First-principles data

When Y4CoCuPd (space group P2/m, no. 10) is calculated with r²SCAN, the volume per atom is 22.6 Å³/atom.

We ran r2SCANh on AgHg2GaTe4 (space group I-4, no. 82) and found that its calculated smallest direct gap is 0.522 eV.

We ran GGA-PBEsol on PdGe (space group Cmcm) (on the lattice of PdSb) and found that its vt (polycrystal) is 1.707 km/s and its θD from elastic constants is 208.2 K. Experiment gives unstrained PdGe (orthorhombic MnP-type, Pnma) a Debye temperature of 299 K (ceramic, calorimetric, low-temperature specific heat fit below 6 K).

We ran r²SCAN on LiSbF6 (space group Fm-3m) and found that its volume per atom is 14.6 Å³/atom.

When K4CuAgSbBi (space group Cm) (+1% uniaxial strain along [001]) is calculated with GW (G0W0 from r2SCAN), the calculated bandgap energy is 1.74 eV.

We ran HISS on CH6BF4N3 (space group R3m, no. 160) (at 1 GPa) and found that its CBM effective mass is 1.95 m0.

We ran HSE on SrLaCd2Si2 (space group Pmma, no. 51) and found that its calculated bandgap energy is 0.00 eV.

We ran GGA-PBEsol on ScAl3BN5 (space group R3m, no. 160) and found that its hole eff. mass (directional harmonic avg.) is 0.742 m0.